Computed values

rhombohedral WS₂, two-dimensional (2D) nanosheet, 2 monolayers by LDA (remark: doubtful) -> ionization energy 5.44 eV; vs lab value: WS2 (R3m): ionisation energy 5.74 eV (film, 1 layer)
CdI2-type PtO₂, two-dimensional (2D) nanosheet, 3 monolayers by r2SCAN+D3(BJ) -> ionization energy 7.26 eV
Bi2O2ClBr [P21/m], sheet, 1 layer by PBEsol+D3(BJ) -> ionization energy 7.17 eV
orthorhombic NaSi₂N₃(110) surface [Cmc2₁, no. 36], thickness t = 9.5 Å by PBEsol -> ionization energy 4.50 eV
trigonal Mg₄S₃Te(112̄0) surface [P3m1, no. 156], thickness t = 8.3 Å by PBEsol -> ionization energy 5.75 eV
rock salt MgS(110) surface [Fm3̄m, no. 225], thickness t = 5.5 Å by HSE06@PBE -> ionization energy 5.37 eV
NaBiS2 [Fdd2], (010) surface, 8.7 Å film by r2SCAN -> ionization energy 4.90 eV
rhombohedral InAlAsBi(112̄0) surface [R3m, no. 160], thickness t = 15.6 Å by r2SCAN -> ionization energy 4.73 eV
monoclinic AlSe [C2/m, no. 12], two-dimensional (2D) nanosheet, 1-layer-thick film by optB88-vdW -> ionization energy 5.22 eV
trigonal Al₂PAs(112̄0) surface [P3m1, no. 156], thickness t = 11.9 Å by r2SCAN -> ionization energy 5.77 eV
corundum-type In2O3 [R-3c], (0001) surface, 9.8 Å film by PBE0@PBE -> ionization energy 7.98 eV; vs lab value: In2O3 (Ia-3): ionisation energy 8.15 eV
hexagonal MoSeTe [P6₃mc, no. 186], two-dimensional (2D) nanosheet, 2 monolayers by PBE+D3(BJ) (remark: doubtful) -> ionization energy 5.44 eV
W2Mo2S7Se [Pm], sheet, 2 layers by PBE+D3(BJ) (remark: doubtful) -> ionization energy 5.01 eV
Rb4HCl3 [P4/mmm], (110) surface, 16.1 Å film by PBE+D3(BJ) -> ionization energy 3.93 eV
orthorhombic Si₃C₂Ge(100) surface [Imm2, no. 44], thickness t = 9.4 Å by LDA -> ionization energy 5.40 eV
trigonal Ga₂AlP₂Sb(112̄0) surface [P3m1, no. 156], thickness t = 6.0 Å by PBEsol -> ionization energy 5.13 eV
trigonal Al₂AsBi(112̄0) surface [P3m1, no. 156], thickness t = 6.4 Å by AM05 -> ionization energy 4.50 eV
TiS₃, neutral vacancy on the sulfur sublattice (3-fold site) in a sheet, 32 atoms/cell by r2SCAN (remark: doubtful) -> ionization energy 5.86 eV
zinc-blende InP [F-43m], (110) surface, 10.4 Å film by PBEsol -> ionization energy 5.18 eV; vs lab value: ionisation energy 5.69 eV ((110) face, photoelectric threshold)
orthorhombic InAl₄P₃As₂(100) surface [Imm2, no. 44], thickness t = 6.0 Å by PBEsol -> ionization energy 5.31 eV
ilmenite-type MgSnO₃(0001) surface, thickness t = 9.4 Å by PBEsol -> ionization energy 6.15 eV
MgO, (110) surface slab, thickness ~10 Å, Zn replacing the outermost Mg atoms by r2SCAN -> ionization energy 5.84 eV
InGa2As3 [Imm2], (010) surface, 18.3 Å film by PBE+D3 -> ionization energy 4.83 eV
Pt4SeS7, sheet by WC (remark: doubtful) -> ionization energy 6.31 eV